[r2SCAN meta-GGA] Au2InGa2 (space group P6_3/mmc, #194): ρ_ph(300 K) along the best-conducting direction (r2SCAN) = 9.75 uOhm cm, ρ_max/ρ_min over crystal directions in r2SCAN = 2.26, ρ_ph(77 K) from Ziman's formula with r2SCAN = 2.45 uOhm cm, r2SCAN phonon-limited TCR at room temperature = 0.346 % per K, electron transport lifetime τ_tr at room temperature (Drude model, r2SCAN) = 9.4 fs, unscreened plasma frequency ω_p from the r²SCAN functional = 6.58 eV
[r2SCAN meta-GGA] PrRuO3 (space group Pnma): ρ = 7.77 g/cm^3, formation energy with respect to competing phases = 48 meV/atom
[r2SCAN+rVV10] Ga4GeTe3 (space group Pm-3m, #221): E_form = -0.05 eV/atom
[Boltzmann equation in PET-MAD, on a structure that the potential relaxed and DFT didn't] Mg2InSbN4 (space group Pmn21), temperature: 300: fractional contribution of the wave-like channel to κ_ph at room temperature from the BTE using a machine-learning potential (MLP) = 0.25 %, four-phonon scattering fraction for heat-carrying phonons at room temperature (BTE, MLIP) = 3.7 %, Λ at κ_cum/κ_L = 0.5 (MLP-based phonon BTE, 300 K) = 324.5 nm, κ_L along a at room temperature (MLIP, BTE) = 59.54 W/(m K), κ_L along b at room temperature (BTE, MLIP) = 37.34 W/(m K), κ_L,c(300 K) from MLIP + phonon BTE = 47.68 W/(m K)
[r2SCAN+U] Sr3FeTiO7 (space group Aea2): ρ = 5.20 g/cm^3, formation energy with respect to competing phases = 3 meV/atom
[r2SCAN meta-GGA] Al8BiP7 (space group F-43m, #216): shear modulus = 47 GPa, elastic modulus (E) = 118 GPa
[r2SCAN meta-GGA] DyNbO4 (space group I4_1/amd, #141): ε_s = 12.4 [measured: DyNbO4 (C2/c): static permittivity = 17.8 (ceramic, microwave frequency (GHz))]
[r2SCAN meta-GGA] Pt2Si3 (space group P6_3/mmc, #194): volume per atom = 15.9 Å³ per atom
[r2SCAN+rVV10] rock-salt RbI (space group Fm-3m): computed E_gap = 4.43 eV [measured: band gap = 6.1 eV (rocksalt)]
[r2SCAN meta-GGA] Hf3AlC (space group Cmcm): shear modulus = 110 GPa, elastic modulus (E) = 266 GPa
[r2SCAN+D4] Bi3AsTe6 (space group R3m, #160): net spin moment = 0.00 μB/atom
[r2SCAN meta-GGA] Gd3WO6(BO3) (space group P6_3, #173): shear modulus = 63 GPa, elastic modulus (E) = 162 GPa
[AMSET without the carriers' screening of phonons (r2SCAN's bands fitted to HSE06's, with spin-orbit coupling)] CdZnTe2 (space group I-42d): AMSET hole drift mobility at T = 900 K = 20 cm²/Vs, AMSET-calculated p-type power factor maximized over carrier concentration at 900 K = 16.2 μW/(cm K²), Seebeck coefficient calculated with AMSET at 900 K and a hole concentration of 10¹⁹ cm⁻³ = 421 uV/K, p-type zT_max at 900 K for an assumed κ_lat = 0.86, AMSET-calculated p-type mobility at 900 K along the axis with the second-highest mobility = 19 cm²/Vs, Fröhlich scattering rate for holes in the pristine material at 900 K = 144.7 per ps
[r2SCAN+rVV10] Cd2GeTe4 (space group I-4, #82): shear modulus = 16 GPa, elastic modulus (E) = 41 GPa
[r2SCAN meta-GGA] PtGeSe (space group Pca2_1, #29): volume per atom = 18.6 Å³ per atom [measured: volume = 18.24 Å³/atom (diffraction)]
[DFT (PBEsol)] rock-salt BaTe: K_0 = 32 GPa [measured: bulk modulus = 29.4 GPa (high-pressure x-ray diffraction)]
[r2SCAN meta-GGA] Sc2TiN3 (space group P-3m1, #164): photon-energy span of the optically clear window above the lowest-lying plasmon mode = 0.00 eV, hyperbolic bandwidth = 0.25 eV, metric chroma (C*) = 4, lightness L* = 52, a* = -2, b* component in CIE L*a*b* color space = 3
[r2SCAN meta-GGA] Ti3Co2Ga3 (space group P4/mmm): shear modulus = 86 GPa, elastic modulus (E) = 214 GPa
[AMSET without the carriers' screening of phonons (r2SCAN's bands fitted to HSE06's, with spin-orbit coupling)] CdIn2GeN4 (space group I-42m): relative contribution of polar optical phonons to electron scattering in the pure crystal at 600 K = 93 %, ratio of the maximum n-type power factor along the best axis to the worst-axis power factor at the same carrier concentration (AMSET, 600 K) = 1.0, maximum n-type power factor along the best axis at 600 K (AMSET) = 5.2 μW/(cm K²), σ (AMSET, n_e = 10¹⁹ cm⁻³, T = 600 K) = 302 S/cm, AMSET-calculated mobility at 600 K for an electron concentration of 10¹⁹ cm⁻³ = 188 cm²/Vs
[r2SCAN meta-GGA] Cd6SnO8 (space group Fm-3m): K_0 = 132 GPa
[DFT (PBEsol)] MnPt (space group P4/mmm): phonon-limited current spin polarization P, maximized over direction = 0.00 %, absolute value of the average spin polarisation of the phonon-limited current = 0.00 %, e-ph-limited resistivity at room temperature, minimised over current direction = 10.14 uOhm cm
[r2SCAN meta-GGA] Ca2HfO4 (space group Pbam): high-frequency dielectric constant ε_∞ (r2SCAN) = 3.74
[r2SCAN meta-GGA] Ba3Al2Ge3 (space group Cmcm, #63): K_0 = 33 GPa
[r2SCAN+rVV10] Sr4Al6O12Se (321) (space group I-43m, #217) (remark: may be polar): surface energy per unit area = 1.42 J/m^2
[HSE06 hybrid DFT] spinel CoCr2O4, temperature: 300: 4ph share of the total scattering rate of heat-carrying phonons at room temperature (HSE06 phonon BTE) = 3.2 %, cutoff MFP giving half of the total lattice thermal conductivity at room temperature by the BTE with the HSE06 hybrid functional = 209.6 nm
[r2SCAN meta-GGA] Zr4FeN2 (012) (space group Cmcm, #63): work function = 3.74 eV
[r2SCAN+rVV10] V3MoO6 (space group R32, #155): E_form = -2.48 eV/atom
[r2SCAN+rVV10] ZrSnO4 (110) (space group P2/c, #13): surface energy per unit area = 1.63 J/m^2
[r2SCAN+rVV10] In4Se3S (space group R3m): E_form = -0.66 eV/atom
[a model fitted to full electron-phonon transport (PBEsol, on bands fitted to HSE06's, with spin-orbit coupling)] Cu2MgSiTe4 (space group I-42m): n-type PF_max = 18 μW/(cm K²)
[the Boltzmann equation for a metal (r2SCAN, scaled by Ziman's formula, with PBEsol's spin-orbit correction)] Hf6O (space group R-3, #148): resistivity due to phonon scattering at 77 K, calculated with Ziman's formula = 11.55 uOhm cm
[DFT (PBEsol)] MoSi2-type Ti2Zn (space group I4/mmm): 300 K nanowire resistivity for a square cross section 8 nm on a side = 56.0 uOhm cm